Q: What does DFT-PBEsol give for BaSrCl4 (P4/mmm)?
A: The B0 is 36 GPa.

Q: What does DFT-PBEsol give for MgPd3 (Pm-3m) (on the lattice of MgPb3) (remark: doubtful)?
A: The electronic DOS in a window of about ±0.2 eV centered on the Fermi energy is 1.270 states/eV per atom and the ⟨vF⟩ is 2.709 10⁵ m/s.

Task: estimate the r²SCAN+rVV10 result for tetragonal magnesium cadmium tin oxide MgCdSn₂O₄ (P4mm, #99).
Answer: mean atomic volume 15 A^3/atom

Q: What does DFT-PBEsol give for hexagonal aluminum indium nitride Al₃InN₄ (P6₃mc, #186)?
A: The calculated direct gap Eg,dir is 2.618 eV.

Q: What does DFT-r2SCAN give for Ba2YInSe5 (Cmc21)?
A: The unit-cell parameter a is 4.288 Å, the lattice constant b is 19.00 Å, the lattice constant c is 13.43 Å, the ρ is 5.301 g/cm3, the nearest-neighbor distance averaged over all atoms is 2.812 Å and the shortest bond length from Se to its first coordination sphere is 2.527 Å.
Experimentally, it has a = 4.252, b = 18.74, c = 13.271 Å (153 K, diffraction, on the paper's own axes).

Task: estimate the PBE+D3 result for tetragonal Cu-In-Sn compound Cu₃In₄Sn (P4mm, #99) (remark: doubtful: it includes the strain energy of another functional's geometry).
Answer: formation energy from the elements 0.1 eV per atom

Task: estimate the DFT-PBE result for antifluorite Li₂S (Fm-3m, #225) (under biaxial strain of +2.4% in the (110) plane).
Answer: ρ 1.586 g/cm3, nearest-neighbor distance averaged over all atoms 2.477 Å, shortest bond length from Li to its first coordination sphere 2.477 Å, maximum first-shell Li–neighbour separation r_max 2.523 Å and ε⊥ (normal to the (110) plane) -1.006 %
In the lab, unstrained Li2S (fluorite, Fm-3m) shows a density of 1.63 g/cm³ (X-ray).

Q: What does DFT-PBEsol give for CoAu2Cu (C2/m)?
A: The magnetic moment is 0.4 Bohr magnetons per atom.